Calculated properties

## Si4C4O (P-3m1), (11-21) surface
DFT (r2SCAN) results
surface energy per unit area: 2.81 J m-2

## GeSi15C16 (P-42m), (100) surface
DFT (r2SCAN) results
surface energy per unit area: 3.20 J m-2

## ScMo2B4P (P-6m2), spin-orbit: if heavy
linear response in r²SCAN results
EPC constant λ: 0.69

## BaCu14O8 (Pban)
r²SCAN+U results
volumetric mass density: 5.82 g/cm³
formation energy ΔE_cp relative to the most competing phases: 9 meV atom⁻¹

## K3Na2AlGe2S8 (C2)
DFT (r2SCAN) results
net magnetization: 0.00 μB/atom

## Ag2SiO3 (P2_12_12_1), temperature: 300, mass of: Si, mass: 72.6
Boltzmann equation in r²SCAN, with Si's mass set to 72.6 results
relative coherence contribution to the lattice thermal conductivity at 300 K (BTE, r2SCAN, one element's mass changed): 30.37 %
4-phonon to total scattering rate ratio τ_4ph⁻¹/τ_tot⁻¹ for heat-carrying modes with one element's mass rescaled (phonon BTE, r2SCAN, 300 K): 12.7 %
phonon MFP at 50% κ_L accumulation at 300 K from the r2SCAN BTE with the atomic mass of one element modified: 8.3 nm
κ_L along a at 300 K (BTE, r2SCAN, one element's mass modified): 1.77 W/(m·K)
κ_l,b (300 K, BTE, r2SCAN, mass substitution on one element): 1.12 W/(m·K)
κ_ph ∥ c (300 K, phonon BTE, DFT-r2SCAN, modified mass for one element): 1.41 W/(m·K)

## Ag3PSe4 (Pmn2_1)
hybrid DFT (HSE06) results
calculated band gap: 1.42 eV

## ZnCN2 (R-3m)
DD-r²SCANH with spin-orbit coupling results
calculated band gap: 4.23 eV
measured: ZnCN2 (I-42d): band gap = 4.32 eV (indirect gap)

## Na5AgAl2F12 (R3)
DFT (r2SCAN) results
volumetric mass density: 3.50 g/cm³
cohesive energy E_c: 4.50 eV atom⁻¹

## Ra2PbTiO6 (P4mm)
DFT (r2SCAN) results
interband spacing to the next-higher band at the electron band edge: 2.81 eV
minimum splitting between the top two valence bands near the VBM: 0.26 eV
hole effective mass in the lightest direction: 1.19 m_0
splitting between the spin-up and spin-down valence band maxima: 0.00 eV
VB1–VB2 splitting at the VBM: 0.36 eV

## Li3ScTiV3Co5Ge5 (Imm2)
r²SCAN+rVV10 results
calculated band gap: 0.67 eV

## MgAl2SiP4 (Pc)
r²SCAN, of the electrons alone, at long wavelengths results
optical anisotropy Δn: 0.055
refractive index: 2.743